Cd substituting for Cu in MgCu2SiS4 [Pmn21] (1 in 8) was studied in mBEEF (remark: doubtful: it includes the strain energy of another functional's geometry), where its substitutional energy equals 1.76 eV.

Within r²SCAN-L, bcc elemental silver is found to have an atomic volume of 17.9 Å³/atom. Experimentally, Ag (Fm-3m) has a volume of 16.87 Å³/atom (diffraction).

AlAg<sub>6</sub> [R-3, #148] was studied in DFT (PBEsol), where its elastic constant C<sub>33</sub> equals 189.6 GPa, its elastic constant C<sub>44</sub> equals 25.18 GPa, its ν<sub>H</sub> equals 0.391, its longitudinal acoustic velocity (polycrystalline average) equals 4.012 km/s, its polycrystalline shear wave velocity equals 1.699 km/s and its Θ<sub>D</sub> (elastic) equals 224.9 K.

Within HSE06 hybrid DFT, P substituting for N in MnN [I4/mmm] (1 in 16) is found to have a max. atomic spin moment m<sub>s</sub> of 3.835 μ_B.

Within HSE06+D3(BJ), Sn<sub>2</sub>TaZrSe<sub>8</sub> [P2/m, #10] (remark: doubtful: it includes the strain energy of another functional's geometry) is found to have a heat of formation of -0.76 eV atom⁻¹.

ordered RuPdSb<sub>0.75</sub>As<sub>0.25</sub> [P-43m, #215] was studied in optB86b-vdW, where its heat of formation equals -0.01 eV atom⁻¹.

A (110)-oriented surface of SnAuAg [F-43m, #216] (thickness t = 9.0 Å) was studied in r²SCAN+SOC (remark: doubtful), where its average DOS within approximately ±0.2 eV of the Fermi level equals 0.284 states/eV per atom.

Within r2SCAN meta-GGA, Sr2IrAuIn4 [Amm2] is found to have an average DOS within approximately ±0.4 eV of the Fermi level of 0.446 states/eV per atom.

Within PET-OMat-S (machine-learned potential), NiUBa<sub>2</sub>O<sub>6</sub> [Fm-3m, #225] is found to have a Voigt–Reuss–Hill shear modulus of 52.63 GPa, a VRH-averaged elastic modulus E of 136.4 GPa, an elastic constant C<sub>11</sub> of 170.5 GPa, an elastic constant C<sub>12</sub> of 81.51 GPa, an elastic constant C<sub>44</sub> of 58.88 GPa and a ν<sub>H</sub> of 0.295.

Within optPBE-vdW, Ca<sub>6</sub>Ba [R-3, #148] (remark: doubtful: it includes the strain energy of another functional's geometry) is found to have a heat of formation of 0.03 eV atom⁻¹.

Within LDA+SOC, a (0001) film of Ir4Co (about 11 Å thick ({111} on the underlying cubic axes), with Pt for the outermost Ir) is found to have an average DOS within approximately ±0.2 eV of the Fermi level of 1.129 states/eV per atom, a max. atomic spin moment m<sub>s</sub> of 1.139 μ_B and a largest absolute orbital contribution to an atom's magnetic moment of 0.077 μ_B.

Within r2SCAN meta-GGA, SnZrCa<sub>2</sub>P<sub>2</sub>N<sub>2</sub> [P2/m, #10] is found to have an average DOS within approximately ±0.4 eV of the Fermi level of 0.179 states/eV per atom.

The (0001) surface of V2WMo2 [R-3m] (8.9 Å film) was studied in r2SCAN meta-GGA, where its electron work function equals 4.00 eV.

A (101)-oriented surface of CeSbTe [P4/nmm, #129] (thickness t = 7.8 Å) was studied in r2SCAN meta-GGA, where its surface formation energy equals 0.57 J/m^2.

Within BEEF-vdW, a (110)-oriented surface of Al<sub>4</sub>NiSc [P2<sub>1</sub>/m, #11] (thickness t = 3.8 Å) (remark: doubtful) is found to have an average DOS within approximately ±0.2 eV of the Fermi level of 0.683 states/eV per atom.

A two-dimensional crystal of Ta<sub>2</sub>CSb<sub>2</sub> [R-3m, #166] (3L) was studied in optB88-vdW, where its average DOS within approximately ±0.2 eV of the Fermi level equals 0.425 states/eV per atom.

Within SevenNet-l3i5 (machine-learned potential), a (101)-oriented surface of Sn<sub>4</sub>In<sub>2</sub>PdSr<sub>2</sub> [I4/mmm, #139] (thickness t = 22.7 Å) is found to have a surface formation energy of 0.46 J/m^2.

The (001) surface of CeNbO4 [I41/a] (5.6 Å film) was studied in PBEsol+SOC, where its average DOS within approximately ±0.2 eV of the Fermi level equals 1.359 states/eV per atom, its max. atomic spin moment m<sub>s</sub> equals 0.862 μ_B and its largest absolute orbital contribution to an atom's magnetic moment equals 0.837 μ_B.

Within DFT (PBEsol), Ga<sub>5</sub>InSr<sub>5</sub> [P-6m2, #187] is found to have a unit-cell parameter a of 5.764 Å and a cell parameter along the c axis of 10.38 Å.

InCuAgAu<sub>2</sub> [R3m, #160] was studied in DFT (PBEsol), where its atomic volume equals 16.9 Å³/atom.

Zn substituting for Sn (Zn<sub>Sn</sub>) (next to 2 Ag and 5 Au) in Sn<sub>2</sub>In<sub>6</sub>AgAu<sub>7</sub> [Pmm2, #25] (1/4 substitution) was studied in r2SCAN meta-GGA, where its unit-cell parameter a equals 3.668 Å, its b lattice parameter equals 8.536 Å, its cell parameter along the c axis equals 10.68 Å, its average distance from the dopant site to its 7 nearest neighbors equals 2.798 Å and its per-atom volume change ΔV/V<sub>0</sub> equals -1.914 %.

Within r2SCAN meta-GGA, a (110)-oriented surface of ordered Ba<sub>0.5</sub>Sr<sub>1.5</sub>Zn [C2/m, #12] (thickness t = 8.6 Å) is found to have an electron work function of 2.55 eV.

Cu substituting for Au (Cu<sub>Au</sub>) (next to 7 Au and 3 In) in In<sub>3</sub>Au<sub>7</sub> [P-3c1, #165] (1/42 substitution) was studied in vdW-DF3-opt2, where its average DOS within approximately ±0.4 eV of the Fermi level equals 0.258 states/eV per atom.

ordered Ti<sub>3</sub>Te<sub>0.5</sub>Se<sub>0.5</sub> [Pm-3, #200] was studied in SG4, where its heat of formation equals -0.45 eV atom⁻¹.

Within DFT (PBEsol), Au<sub>9</sub>PdPt<sub>2</sub> [P4/mmm, #123] is found to have an average DOS within approximately ±0.4 eV of the Fermi level of 0.450 states/eV per atom.

Within HSE06 hybrid DFT, the (10-11) surface of PtPd3Cu3 [R-3] (11.0 Å film) is found to have an electron work function of 4.95 eV.

Within MACE-MPA-0 (machine-learned potential), tetragonal germanium(IV) sulfide [I-42d, #122] is found to have a heat of formation of -0.32 eV atom⁻¹. As measured, GeS2 (P21/c) has a formation enthalpy of -125 kJ/mol (at 298 K, by fluorine bomb calorimetry).

A neutral Hf monovacancy (V<sub>Hf</sub>) (14-fold site) in MnZr<sub>2</sub>Hf<sub>6</sub> [P-62m, #189] (supercell of 27 atoms) was studied in r2SCAN meta-GGA, where its maximum displacement of a host atom from its unrelaxed position equals 0.534 Å.

Within HSE06 hybrid DFT, Cd substituting for Ga (Cd<sub>Ga</sub>) (site 4 of 6) in ordered GaP<sub>0.5</sub>Sb<sub>0.5</sub> [P1, #1] (1/12 substitution) is found to have a calculated widest band gap in the vicinity of the Fermi level of 0.481 eV and a calculated E<sub>LUMO</sub> − E<sub>HOMO</sub> of 0.000 eV.

Within MS-PBEl, Zr substituting for Mo (6-fold site) in Mo5Si3 [C2/c] (1 in 20) is found to have an average DOS within approximately ±0.4 eV of the Fermi level of 0.616 states/eV per atom.

Within revTPSS, IrSrBa<sub>2</sub>O<sub>6</sub> [C2/m, #12] is found to have an average DOS within approximately ±0.4 eV of the Fermi level of 0.279 states/eV per atom, a near-E<sub>F</sub> spin polarization of 62.68 % and a max. atomic spin moment m<sub>s</sub> of 1.586 μ_B.

Zr substituting for La (Zr<sub>La</sub>) in In<sub>5</sub>CoLa [P4/mmm, #123] (1/4 substitution) was studied in r2SCAN meta-GGA, where its average DOS within approximately ±0.4 eV of the Fermi level equals 0.431 states/eV per atom.